Compound, Space group, Case, Method, Remark, Result, experiment
trigonal WTi2O6, "P-31m, No. 162", -, PBEsol, -, magnetic moment 0.18 μ_B/atom, -
cubic Rb2AuNiF6, "Fm-3m, No. 225", in the Rb2AgNiF6 lattice, TASK, -, DOS near EF (about ±0.2 eV) 0.157 states/eV per atom; spin polarization near EF 99.98 %; maximum atom-resolved spin moment 1.484 μ_B, -
CaRuCuSi2, I-4m2, "-1.5% biaxial strain in the (001) plane, other dimensions held", r2SCAN, -, mean nearest-neighbour distance 2.503 Å; minimum first-shell distance around Ru 2.365 Å; longest Ru–neighbour distance in the first coordination sphere 2.365 Å, -
monoclinic MnAu8Cu2, "C2/m, No. 12", -, PET-OMat-S (machine-learned potential), -, minimum optical phonon frequency ω_min at the Γ point (imaginary modes negative) 49.13 cm⁻¹, -
trigonal Fe5Si, "P-3m1, No. 164", "biaxially strained by +1% in the (0001) plane, cell otherwise fixed", PBEsol, -, DOS near EF (about ±0.2 eV) 0.771 states/eV per atom; spin polarization near EF -21.76 %; maximum atom-resolved spin moment 2.342 μ_B; MAE (positive for easy axis) -0.011 meV per atom; E_MCA/V (easy axis positive) -0.157 MJ/m³; μ_orb of the most magnetic element 0.039 μ_B, -
orthorhombic ordered In0.2Ga0.8P0.8Sb0.2, "Imm2, No. 44", +2% equibiaxial strain in (001), r2SCAN, -, strain energy 6.764 meV per atom; ⟨σ∥⟩ (tension positive) 2.345 GPa, -
hexagonal SrRu2O6, "P6_3/mcm, No. 193", -, SCAN, -, theoretical electronic band gap 0.00 eV, "SrRu2O6 (P-31m): band gap = 0.4 eV (single crystal, 10 K, Ru L3 RIXS)"
TiRu6Al, Pmm2, -, PET-OMat-S (machine-learned potential), without LO-TO splitting, highest Γ-point phonon frequency 321 cm⁻¹, -